BaSnTi2O6 (Pmm2)
functional: MACE-MPA-0 (machine-learned potential)
remark: without LO-TO splitting
top optical phonon: 809 cm-1

Co2GaAl (P4/mmm), -0.8% biaxial strain in the (100) plane
functional: PBE
remark: without LO-TO splitting
top optical phonon: 356 cm-1

Mg6SeTe5 (Cmmm), +2.4% biaxial strain in the (001) plane
functional: r2SCAN
remark: without LO-TO splitting
top optical phonon: 209 cm-1

FeB-type TiSi, +0.5% [010] uniaxial strain
functional: PBEsol
remark: without LO-TO splitting
top optical phonon: 461 cm-1

MgNb2O6 (P4_2/mnm)
functional: PBEsol
remark: without LO-TO splitting
top optical phonon: 851 cm-1
lab value: MgNb2O6 (Pbcn): highest zone-centre phonon 906.8 cm⁻¹ (powder, doped, Raman)

In6GaAlN8 (P3m1)
functional: MACE-MPA-0 (machine-learned potential)
remark: without LO-TO splitting
top optical phonon: 632 cm-1

ordered Sn0.5Si0.5O2 (F-43m)
functional: SevenNet-0 (machine-learned potential)
remark: without LO-TO splitting
top optical phonon: 1045 cm-1

HgZnS2 (P3m1), +1.6% uniaxial strain along [0001]
functional: PBE
remark: without LO-TO splitting
top optical phonon: 300 cm-1

MnLi (Pm-3m)
functional: MACE-MPA-0 (machine-learned potential)
remark: not the ground state; without LO-TO splitting
top optical phonon: 366 cm-1

B2PN, sheet, -3% biaxial strain in its plane
functional: WC
remark: without LO-TO splitting
top optical phonon: 1388 cm-1

Ge2BC2 (I4/mmm)
functional: r2SCAN
remark: without LO-TO splitting
top optical phonon: 1571 cm-1

PbGe (F-43m)
functional: PET-OMat-S (machine-learned potential)
remark: without LO-TO splitting
top optical phonon: 172 cm-1

wurtzite CdS (P6_3mc)
functional: r2SCAN+SOC
remark: without LO-TO splitting
top optical phonon: 295 cm-1
lab value: CdS (F-43m): highest zone-centre phonon 246 cm⁻¹ (film, 4.1 nm, 100 K, in situ resonant Raman)

PdP2 (C2/c), (001) plane strained biaxially by +1.5%
functional: LDA
remark: without LO-TO splitting
top optical phonon: 464 cm-1

Sc4Ga3BN8 (Pm)
functional: PET-OMat-S (machine-learned potential)
remark: without LO-TO splitting
top optical phonon: 951 cm-1

α-NaS (P-62m), P = 2 GPa
functional: PBE
remark: without LO-TO splitting
top optical phonon: 471 cm-1
lab value: NaS (P63/mmc) at ambient pressure: highest zone-centre phonon 450 cm⁻¹ (powder, Raman)